Calculated properties

Compound, Space group, System, lab value, Functional, Remark, Result
β-Si3N4, #176, "substitutional sulfur on the nitrogen site (SN) (site 1 of 2), 1 in 24", -, BLYP+D3(BJ), -, net spin magnetization integrated over the cell 1 μB; maximum spin magnetic moment on a single atom 0.154 μB
Co4SbAs3S4, #146, -, -, PET-OMat-S+D3(BJ) (machine-learned potential), -, G_H 99.23 GPa; E_Hill 242.0 GPa; Γ-point frequency of the computational cell's topmost phonon branch 395.1 1/cm; mixing energy relative to CoSbS and CoAsS in the P213 structure 20.62 meV/atom; Poisson's ratio ν_H in the Hill approximation 0.219; isotropic aggregate V_P 6.382 km/s
zinc-blende SiGe, F-43m, "(110) surface, 9.8 Å film, hydrogen-capped", -, LAK, -, ionisation energy 4.77 eV
TaNb2C3, #139, -, -, PBE, -, density of electronic states g(E) within roughly 0.2 eV on either side of the Fermi level 0.306 states/eV per atom
(100) Hg3SeTe2 surface, #119, 6.8 Å film, -, r²SCAN, -, γ_surf 0.18 J m-2
ordered Ga0.625Al0.375N, #156, "neutral vacant gallium site (VGa) (site 5 of 5), 48-atom cell", -, HSE06@PBE, -, calculated largest gap near E_F 1.455 eV; calculated E_gap (HOMO-LUMO) 0.735 eV; net spin magnetization integrated over the cell 3 μB; maximum spin magnetic moment on a single atom 0.274 μB
W2GeSi3, Amm2, "(010) surface, 4.6 Å film", -, PBEsol, -, average nearest-neighbor distance 2.552 Å; slab thickness d between the centres of the outermost atoms 3.098 Å; separation of the closest pair of atoms 2.526 Å
Hf2TiNb3N6, #156, "substitutional sulfur on the nitrogen site (SN) (site 1 of 6), 1 in 24", -, PET-OMAD-S (machine-learned potential), -, ΔE_sub 2.92 eV
ordered GaP0.6As0.4, #8, "neutral vacant gallium site (VGa) (site 1 of 5), 30-atom cell, from the pure elements", -, PBEsol+D3(BJ), doubtful: it includes the strain energy of another functional's geometry, energy of formation 2.90 eV
(100) ordered CoGe0.5Si0.5 surface, #12, 17.3 Å film, -, PBEsol, -, density of electronic states g(E) within roughly 0.2 eV on either side of the Fermi level 0.623 states/eV per atom
InGa2P3, Cm, -, -, PBE, -, calculated largest gap near E_F 1.145 eV; calculated E_gap (HOMO-LUMO) 1.145 eV
(010) IrPtSi2 surface, #26, 12.0 Å film, -, PBEsol, doubtful, density of electronic states g(E) within roughly 0.2 eV on either side of the Fermi level 0.197 states/eV per atom
(001) theta-Al2O3 surface, -, 10.9 Å film, -, HSE06, -, ionisation energy 7.77 eV
CuCoMnNi, P4mm, -, -, PBE, -, net magnetization 0.94 Bohr magnetons per atom
GaAlNP, #160, -, -, r²SCAN, -, density of electronic states g(E) within roughly 0.4 eV on either side of the Fermi level 0.110 states/eV per atom
(010) ZrNiSi2 surface, #31, 17.2 Å film, -, MACE-MPA-0 (machine-learned potential), -, γ_surf 1.96 J m-2
(10-10) wurtzite CdTe surface, #186, 12.1 Å film, "CdTe (wurtzite, P63mc): band gap 1.53 eV (nanostructure, micro-photoluminescence)", BLYP, -, calculated min. direct gap 1.139 eV
Ta2WS6, Cm, -, -, PBE+D3(BJ), -, volume per atom 18.1 Å^3/atom
L10 FeNi, -, -, "Fe0.5Ni0.5 (alloy, Fm-3m): saturation moment per atom 1.69 μB (experimental value quoted from Swartzendruber et al.)", PBE, -, net magnetization 1.58 Bohr magnetons per atom
Ti2Cu, #139, -, -, LDA, -, density of electronic states g(E) within roughly 0.2 eV on either side of the Fermi level 0.648 states/eV per atom; average v_F 3.151 10⁵ m/s
LiCoSc2, #225, "neutral lithium-on-scandium antisite (LiSc), 32-atom cell", -, PBEsol, -, density of electronic states g(E) within roughly 0.4 eV on either side of the Fermi level 0.687 states/eV per atom
Al4B2O, #8, -, -, r²SCAN, -, ρ_calc 2.282 g/cm³; average nearest-neighbor distance 1.872 Å; a-axis lattice constant 11.35 Å; length of lattice vector b 6.783 Å; unit-cell edge length c 6.639 Å; β (conventional cell) 124.0 deg
Sn3SSe5, #156, -, "Sn3SSe5 (alloy, P-3m1): optical gap 1.41 eV (300 K, piezoreflectance)", PBE+D3(BJ), -, calculated largest gap near E_F 0.543 eV; calculated E_gap (HOMO-LUMO) 0.543 eV
Mg2ZnO3, P-3m1, "neutral O vacancy (next to 6 Mg), 24-atom cell, from the pure elements", -, PBEsol, -, energy of formation 6.71 eV
GaAl2BN4, #39, -, -, LDA, doubtful: it includes the strain energy of another functional's geometry, enthalpy of formation -1.23 eV per atom
RuO2, P42/mnm, "(100) surface, 8.9 Å film", -, PBEsol, -, γ_surf 1.65 J m-2
CSi2, P3m1, "neutral C vacancy (site 1 of 2), 24-atom cell", -, r²SCAN, "doubtful: the cells may differ in a second way, such as a distortion that only some of them made, so their differences needn't come from the stated change", density of electronic states g(E) within roughly 0.4 eV on either side of the Fermi level 0.116 states/eV per atom
BiSbBr6, #146, -, -, r2SCAN+rVV10, -, hole effective mass m_h* harmonically averaged over directions 5.186 m₀
WC-type VN, P-6m2, "(11-20) surface, 5.4 Å film", "bulk VN (NaCl type, Fm-3m): band gap 0 eV (a metal, no gap)", WC, -, calculated band gap 0.00 eV
GeBiSbTe4, Pm, "sheet, 1 layer", -, RPBE, doubtful, ionisation energy 4.47 eV
ordered Na2Zn0.5Cd0.5S2, #23, -, -, PBEsol, -, hole effective mass m_h* harmonically averaged over directions 0.783 m₀; G_H 11.99 GPa; E_Hill 31.80 GPa; Γ-point frequency of the computational cell's topmost phonon branch 301.8 1/cm; Poisson's ratio ν_H in the Hill approximation 0.326; isotropic aggregate V_P 3.944 km/s
Al5InP2As3Sb, #1, -, -, PET-MAD-S 1.6 (machine-learned potential), -, enthalpy of formation -0.52 eV per atom